Compound, Symmetry, System, Theory, Result, measured
Al3B5N8, No. 25, at p = 1 GPa, rev-vdW-DF2, lattice constant a 5.447 Å; lattice constant b 6.080 Å; lattice constant c 4.824 Å; density 2.568 g/cm³; mean distance to the nearest neighbour 1.518 Å; shortest distance from B to its first shell of neighbours 1.387 Å, -
kesterite Cu2Se4SnZn, No. 82, ε_biax = +2.4% in the (001) plane, PBEsol, lattice constant a 5.802 Å; lattice constant c 10.97 Å; density 5.637 g/cm³; mean distance to the nearest neighbour 2.438 Å; shortest distance from Sn to its first shell of neighbours 2.600 Å; longest distance from Sn to its first shell of neighbours 2.600 Å, "unstrained Cu2Se4SnZn (tetragonal, I-4): a = 5.694 Å, density 5.689 g/cm³"
S7SeSn3V, No. 156, ε_biax = -2% in the (0001) plane, rev-vdW-DF2, lattice constant a 3.550 Å; lattice constant c 23.80 Å; density 4.542 g/cm³; mean distance to the nearest neighbour 2.535 Å; shortest distance from Sn to its first shell of neighbours 2.557 Å; longest distance from Sn to its first shell of neighbours 2.668 Å, -
AgAu2Sn, No. 12, at p = 0.5 GPa, PBEsol, lattice constant a 5.087 Å; lattice constant b 5.087 Å; lattice constant c 5.748 Å; density 13.85 g/cm³; mean distance to the nearest neighbour 2.827 Å; mean distance from the Ag site to its 8 nearest neighbours 2.892 Å, -
CSi7, No. 146, -, PBEsol, lattice constant a 8.752 Å; lattice constant c 5.629 Å; density 2.783 g/cm³; mean distance to the nearest neighbour 2.078 Å; shortest distance from Si to its first shell of neighbours 1.904 Å; longest distance from Si to its first shell of neighbours 2.352 Å, -
CrMo7N8, No. 156, ε_biax = +1.2% in the (0001) plane, PBEsol, lattice constant a 5.721 Å; lattice constant c 5.526 Å; density 8.861 g/cm³; mean distance to the nearest neighbour 2.105 Å; shortest distance from Cr to its first shell of neighbours 2.041 Å; longest distance from Cr to its first shell of neighbours 2.185 Å, -
EuLi2NdSi3, No. 63, -, PBE+U, lattice constant a 4.436 Å; lattice constant b 18.76 Å; lattice constant c 6.953 Å, -
Er7Ge10Tm2V10, No. 71, -, PBE, lattice constant a 5.659 Å; lattice constant b 13.54 Å; lattice constant c 14.13 Å, -
In2GaPAs2, Cm, -1% biaxial strain in the (001) plane, PBEsol, lattice constant a 13.60 Å; lattice constant b 4.109 Å; lattice constant c 5.924 Å; density 5.317 g/cm³; mean distance to the nearest neighbour 2.447 Å; shortest distance from Ga to its first shell of neighbours 2.344 Å, -
Ag4NiPdSn2, No. 6, -, PBEsol, lattice constant a 4.857 Å; lattice constant b 4.614 Å; lattice constant c 5.948 Å; density 10.39 g/cm³; mean distance to the nearest neighbour 2.783 Å; β of the conventional cell 90.29 °, -
NZr, No. 194, ε_biax = -1.5% in the (0001) plane, PBEsol, lattice constant a 3.118 Å; lattice constant c 5.484 Å; density 7.571 g/cm³; mean distance to the nearest neighbour 2.263 Å; shortest distance from Zr to its first shell of neighbours 2.263 Å; longest distance from Zr to its first shell of neighbours 2.263 Å, "unstrained NZr (cubic, Fm-3m): density 7.32 g/cm³ (293 K)"
FeSb3, Im-3, -0.8% uniaxial strain along [111], PBE, lattice constant a 9.174 Å; density 7.247 g/cm³; mean distance to the nearest neighbour 2.549 Å; shortest distance from Sb to its first shell of neighbours 2.547 Å; longest distance from Sb to its first shell of neighbours 2.554 Å; mean transverse strain 0.251 %, "unstrained FeSb3 (skutterudite, Im-3): a = 9.212 Å"
AsAuNTl, No. 160, at p = 3 GPa, PBEsol, lattice constant a 3.562 Å; lattice constant c 21.30 Å; density 10.43 g/cm³; mean distance to the nearest neighbour 2.244 Å, -
Cs4FeGe2O7, No. 2, -, PBE+U, lattice constant a 6.772 Å; lattice constant b 7.719 Å; lattice constant c 7.791 Å, -
AuI, No. 138, -, PBE+D3(BJ), lattice constant a 4.270 Å; lattice constant c 13.78 Å; density 8.563 g/cm³; mean distance to the nearest neighbour 2.637 Å, "a = 4.35 Å (AuI type, tetragonal), density 8.25 g/cm³ (tetragonal)"
B2NP, No. 12, at p = 1 GPa, PBE+D3(BJ), lattice constant a 13.96 Å; lattice constant b 2.817 Å; lattice constant c 5.027 Å; density 2.374 g/cm³; mean distance to the nearest neighbour 1.556 Å; shortest distance from N to its first shell of neighbours 1.452 Å, -
O5Sn2Zn, No. 63, -, PBEsol, lattice constant a 3.952 Å; lattice constant b 10.38 Å; lattice constant c 10.28 Å; density 6.028 g/cm³; mean distance to the nearest neighbour 2.015 Å, -
AsBr6Cs2Rb, No. 225, -, r2SCAN, lattice constant a 11.71 Å; density 3.742 g/cm³; mean distance to the nearest neighbour 3.003 Å; shortest distance from Br to its first shell of neighbours 2.645 Å; longest distance from Br to its first shell of neighbours 2.645 Å, -
In4AlGaSb6, P3m1, -0.8% biaxial strain in the (0001) plane, PBE, lattice constant a 4.567 Å; lattice constant c 45.15 Å; density 5.238 g/cm³; mean distance to the nearest neighbour 2.774 Å; shortest distance from Ga to its first shell of neighbours 2.700 Å; longest distance from Ga to its first shell of neighbours 2.754 Å, -
BrH5Pb2Rb2, No. 123, -, PBE, lattice constant a 4.679 Å; lattice constant c 11.16 Å; density 4.556 g/cm³; mean distance to the nearest neighbour 2.535 Å, -
BeP2SSc2, No. 187, at p = 1.5 GPa, r2SCAN, lattice constant a 3.827 Å; lattice constant c 9.882 Å; density 2.556 g/cm³; mean distance to the nearest neighbour 2.297 Å; shortest distance from Sc to its first shell of neighbours 2.546 Å; longest distance from Sc to its first shell of neighbours 2.794 Å, -
Ge5Pb3, No. 21, -, r2SCAN, lattice constant a 3.171 Å; lattice constant b 7.093 Å; lattice constant c 17.09 Å; density 8.510 g/cm³; mean distance to the nearest neighbour 2.750 Å, -
HfMoS4, Pm, +2% biaxial strain in the (001) plane, PBE+D3(BJ), lattice constant a 5.949 Å; lattice constant b 3.367 Å; lattice constant c 6.109 Å; density 5.764 g/cm³; mean distance to the nearest neighbour 2.457 Å; shortest distance from Hf to its first shell of neighbours 2.523 Å, -
Al2CuPt, No. 10, ε_biax = -3% in the (001) plane, PBEsol, lattice constant a 4.286 Å; lattice constant b 2.746 Å; lattice constant c 4.905 Å; density 9.557 g/cm³; mean distance to the nearest neighbour 2.545 Å; shortest distance from Pt to its first shell of neighbours 2.545 Å, -
Ge2Ta, No. 139, -, PBEsol, lattice constant a 3.360 Å; lattice constant c 8.444 Å; density 11.37 g/cm³; mean distance to the nearest neighbour 2.750 Å; shortest distance from Ge to its first shell of neighbours 2.750 Å; longest distance from Ge to its first shell of neighbours 2.837 Å, "Ge2Ta (CrSi2 type, P6222): density 11.28 g/cm³ (pycnometric)"
BiFS2Sr, No. 129, -, PBE+D3(BJ), lattice constant a 4.025 Å; lattice constant c 13.93 Å; density 5.589 g/cm³; mean distance to the nearest neighbour 2.564 Å, "a = 4.08, c = 13.754 Å (tetragonal layered, single crystal, 293 K, single-crystal XRD)"
Ag5CrNi4O10, No. 2, -, PBE+U, lattice constant a 5.373 Å; lattice constant b 5.445 Å; lattice constant c 8.353 Å, -
MnNbTaV3, No. 160, ε_biax = +1% in the (0001) plane, PBE, lattice constant a 5.093 Å; lattice constant c 11.88 Å; density 8.993 g/cm³; mean distance to the nearest neighbour 2.601 Å; shortest distance from Nb to its first shell of neighbours 2.875 Å; longest distance from Nb to its first shell of neighbours 3.101 Å, -
AlGa2O6Sc, No. 146, +2.4% uniaxial deformation along [0001], PBEsol, lattice constant a 5.016 Å; lattice constant c 13.73 Å; density 5.117 g/cm³; mean distance to the nearest neighbour 1.928 Å; shortest distance from Sc to its first shell of neighbours 2.029 Å; longest distance from Sc to its first shell of neighbours 2.185 Å, -
Ag2GeO4Pb, No. 164, at p = 4 GPa, LDA, lattice constant a 3.186 Å; lattice constant c 12.71 Å; density 8.311 g/cm³; mean distance to the nearest neighbour 2.054 Å, -
Cl8I3Sb, No. 2, -, PBE+D3(BJ), lattice constant a 7.103 Å; lattice constant b 7.124 Å; lattice constant c 7.699 Å; density 3.410 g/cm³; mean distance to the nearest neighbour 2.448 Å; shortest distance from I to its first shell of neighbours 2.386 Å, "a = 7.09 Å (single crystal, single-crystal X-ray diffraction, on the paper's own axes)"
MgZrBi2, R-3m, -, PBEsol, lattice constant a 4.127 Å; lattice constant c 21.77 Å; density 8.277 g/cm³; mean distance to the nearest neighbour 2.990 Å, -